tetragonal gadolinium ditelluride (GdTe₂) [P4/nmm] | r2SCAN (remark: the magnetic order is undecided) | net moment 0.00 μB per atom
monoclinic V₃MnC₂ [Pc] | r2SCAN | shear modulus 120 GPa | Young's modulus 302 GPa
monoclinic tellurium dioxide (TeO₂) [P2₁/c] | a learned potential, harmonic, on a structure that the potential relaxed and DFT didn't | lowest optical phonon at Γ (negative if imaginary) by a learned potential -216 cm⁻¹ | highest phonon at Γ without the LO shift by a learned potential 750 cm⁻¹ | lowest phonon among the waves that double the cell (negative if imaginary) by a learned potential -182 cm⁻¹ | most imaginary phonon (negative, or 0 if there is none) by a learned potential -216 cm⁻¹ | top of the phonon spectrum by a learned potential 777 cm⁻¹ [expt.: TeO2 (P43212): highest zone-centre phonon 786 cm⁻¹ (single crystal, 85 K, Raman scattering)]
hexagonal In₂SnO₅ [P6₃/mmc] | r2SCAN+rVV10 | energy of formation -1.67 eV per atom
tetragonal Ru₃Pt₃Ga [P4/nmm] | r2SCAN | density 15.79 g/cm³ | energy above competing phases 147 meV/atom | cohesive energy 5.67 eV/atom | states at Fermi level 0.77 per eV per atom
monoclinic Sr₂Pb₂MnFeTaWO₁₂(100) surface [Cc] | r2SCAN | surface energy 0.85 J/m²
tetragonal SrLa₂Al₂TiO₉ [I4/mmm] | HSE06 | net moment 0.00 μB per atom
monoclinic La₂NbO₅ [C2/m] | r2SCAN | volume 15.6 Å³ per atom
monoclinic Ag₂ScSbO₅ [C2] | r2SCAN+rVV10 | density 6.31 g/cm³ | energy above competing phases 134 meV/atom | cohesive energy 4.73 eV/atom
2H-YCuO2 [P63/mmc] | the RPA on formation and cohesion (on r2SCAN's orbitals) | cohesive energy by the RPA 5.76 eV per atom | formation energy by the RPA -2.65 eV per atom
rhombohedral SrY₃Cu₄O₈ [R-3m] | r2SCAN | energy of formation -2.38 eV per atom
orthorhombic vanadium pentoxide (V₂O₅) [Cmcm] | G₀W₀@r2SCAN | computed least direct gap by G0W0 with spin-orbit coupling 3.26 eV | computed excess of the least direct gap over the band gap by G0W0 with spin-orbit coupling 0.31 eV
trigonal LiMgCr₆GaC₃ [P3m1] | r2SCAN | density 4.95 g/cm³ | energy above competing phases 111 meV/atom | cohesive energy 4.12 eV/atom | states at Fermi level 0.43 per eV per atom
orthorhombic YBiCoS₅ [Cmme] | r2SCAN+rVV10 | energy of formation -0.77 eV per atom
monoclinic NiAu₂ZrO₄ [Pm] | r2SCAN+U (remark: the magnetic order is undecided) | largest atomic moment 1.64 μB | magnetisation 0.17 T | size of the spin polarisation at Fermi level 47 % | lead of parallel spins over the best other order 0.0 meV per magnetic atom
rhombohedral AgAsO₃ [R-3] | r2SCAN | density 6.43 g/cm³ | energy above competing phases -19 meV/atom | cohesive energy 3.84 eV/atom
La3PdInS7 [P63] | r2SCAN | density 4.89 g/cm³ | energy above competing phases 185 meV/atom | cohesive energy 4.89 eV/atom
orthorhombic YRhTiO₅ [Cmc2₁] | r2SCAN | volume 11.2 Å³ per atom
Sr2AlRuO6 [Fm-3m] | r2SCAN | shear modulus 115 GPa | Young's modulus 287 GPa
monoclinic Mn₂VO₅ [C2/c] | r2SCAN+U | largest altermagnetic splitting 0.26 eV | mean altermagnetic splitting 0.080 eV | lead of the best altermagnetic order over the best other 3.3 meV per magnetic atom
orthorhombic Mo₂MnAl₂B₂ [Cmmm] | r2SCAN | volume 11.8 Å³ per atom
monoclinic SrTa₂H₆ [Cc] | r2SCAN | volume 9.9 Å³ per atom
NaBeNi4Al6O18 [P21/m], double counting: following, kelvin: 600 | r2SCAN+DMFT at 600 K, paramagnetic | paramagnet's largest lasting local moment along one axis by DMFT 2.76 μB | largest instantaneous local moment along one axis by DMFT 2.80 μB
CaRuInGe2 [Pbcm] | r2SCAN | density 6.13 g/cm³ | energy above competing phases 176 meV/atom | cohesive energy 4.02 eV/atom | states at Fermi level 0.48 per eV per atom
monoclinic Cr₅Ge [C2/c] | r2SCAN | net moment 0.00 μB per atom
ZrNb2Fe4Co [R3m], (10-10) surface | r2SCAN | surface energy 2.53 J/m²
tetragonal FeBeSi₂ [I-4m2] | r2SCAN | energy of formation 0.16 eV per atom
SrCuZnF7 [P21/m] | r2SCAN | energy of formation -2.73 eV per atom
cubic Hg₂Ni₂O₇ [Fd-3m] | r2SCAN | computed band gap 0.00 eV
Zn2MoSiN4 [Cm] | r2SCAN | density 6.22 g/cm³ | energy above competing phases 86 meV/atom | cohesive energy 4.67 eV/atom
orthorhombic BaYGe₂ [Pmmn] | r2SCAN | density 4.75 g/cm³ | energy above competing phases 212 meV/atom | cohesive energy 4.12 eV/atom | states at Fermi level 0.52 per eV per atom
ScRhB [Pmma] | r2SCAN | volume 12.9 Å³ per atom